C10H10N2S6Zn (C2/c, #15) by r2SCAN+rVV10 → hole mass (at 8° from a) 6.3 m_e, hole mass (along b) 14 m_e, hole mass (at 8° from the normal to the ab plane) 14 m_e
UNb3O10 (Fddd) by r2SCAN+U → distance to the next valence band of its spin 0.00 eV, distance to the valence top of the other spin 1.45 eV
C4H8O8V (Aea2, #41) by r2SCAN+U+rVV10 → volume 9.4 Å³/atom; vs measured: volume = 9.94 Å³/atom (293 K, diffraction)
TlBa2YO5 (Cmc2_1, #36) by HSE06 → calculated least direct gap 2.49 eV, calculated band gap with spin-orbit coupling 2.49 eV, calculated least direct gap with spin-orbit coupling 2.49 eV
cubic Laves phase GdPt2 by r2SCAN → wavelength (dip in reflectance) 520 nm, reflectance (dip in reflectance) 57 %
AgVBr4 (C2/c, #15) by r2SCAN+U+rVV10 shifted to the HSE06 gap → refractive index at 589 nm (nearly perpendicular to the ab plane) 2.24, refractive index at 589 nm (at 9° from a) 2.60, refractive index at 589 nm (along b) 3.38
C54 RuAl2 by r2SCAN → electron density of states mass 2.3 m_e, effective density of conduction states at 300 K 8.9e+19 per cm³, distance to the next conduction band 0.66 eV, hole mass 0.23 m_e, hole density of states mass 0.26 m_e, effective density of valence states at 300 K 3.3e+18 per cm³
PtS2 (Pbca, #61) by r2SCAN+rVV10 → elastic constant (C11) 221 GPa, elastic constant (C12) 21.2 GPa, elastic constant (C13) 23.3 GPa, elastic constant (C22) 279 GPa, elastic constant (C23) 17.8 GPa, elastic constant (C33) 34.7 GPa
Ba3Fe(BO3)3 (R-3, #148) by r2SCAN+U → mean Bader basin volume (Ba) 23.0 Å³, mean Bader basin volume (Fe) 7.7 Å³, mean Bader basin volume (B) 1.6 Å³, mean Bader basin volume (O) 14.6 Å³
RbCdAsCl6 (P312, #149) by r2SCAN+rVV10 → quadrupole coupling size (Cl) 21.9 MHz, highest NQR line (Cl) 12.3 MHz
Tl5AgI4Br2 (Amm2, #38) by r2SCAN+rVV10 → band centre from the valence band top (filled shells, I 5p) -1.85 eV, electrons per atom (filled shells, Br 4p) 5.4, band centre from the valence band top (filled shells, Br 4p) -2.10 eV
YMnIr (Imma) by r2SCAN → wavelength (dip in reflectance) 490 nm, reflectance (dip in reflectance) 47 %
La3CoIn3Sn2 (P-62m) by r2SCAN → nearest neighbours (Co–In) 2.90 Å, nearest neighbours (La–Co) 3.00 Å, nearest neighbours (In–Sn) 3.09 Å
Y3Sc4Rh4 (Immm, #71) by r2SCAN → formation energy -0.71 eV/atom
Fr2Pd3Po4 (Fmmm, #69) by r2SCAN+rVV10 → volume 35.1 Å³/atom
Ba2CaPd4Sb3 (P-4m2, #115) by r2SCAN+rVV10 → electrons per atom (filled shells, Sb 5p) 4.0, band centre from the Fermi level (filled shells, Sb 5p) -2.95 eV
BaLaCuTe2S (Cmcm) by r2SCAN+rVV10 → gap slope with pressure -61.7 meV/GPa, calculated gap slope with log volume 2.89 eV, calculated least direct gap slope with log volume 1.18 eV, hydrostatic bulk modulus 46.8 GPa
C6H4ClOTl (I-4, #82) by r2SCAN+rVV10 → elastic constant (C11) 15.1 GPa, elastic constant (C12) 10.7 GPa, elastic constant (C13) 11.4 GPa, elastic constant (C33) 18.0 GPa, elastic constant (C44) 6.3 GPa, elastic constant (C66) 6.6 GPa
NaAgInCl6 (P312) by r2SCAN+rVV10 → mean Bader charge (Na) 0.89 e, mean Bader charge (Ag) 0.85 e, mean Bader charge (In) 1.75 e, mean Bader charge (Cl) -0.58 e
AgHg2O2(NO3) (Pnma, #62) by r2SCAN+rVV10 → nearest neighbours (N–O) 1.25 Å, nearest neighbours (Hg–O) 2.03 Å, nearest neighbours (Ag–O) 2.22 Å
Y5Al2Bi (I4/mcm, #140) by r2SCAN → nearest neighbours (Y–Al) 3.02 Å, nearest neighbours (Y–Bi) 3.25 Å
Ca2OSe (P4/nmm, #129) by r2SCAN → volume 20.6 Å³/atom
CeCoSi (P4/nmm, #129) by r2SCAN → site moments (Ce) 0.88 μB, site moments (Co) -0.87 μB; vs measured: ordered moment = 0.37 μB (tetragonal CeFeSi type, for Ce, 1.7 K, neutron powder diffraction)
HfZr4Zn (P4/mmm, #123) by r2SCAN (remark: metallic, and in good metals electrons carry most of the heat) → electronic thermal conductivity by Wiedemann Franz at 300 K 9.5 W/(m K), bulk over shear modulus 3.17, longitudinal sound speed 4.12 km/s, transverse sound speed 1.94 km/s, mean sound speed 2.19 km/s, Debye temperature 234 K, minimum lattice thermal conductivity 0.57 W/(m K)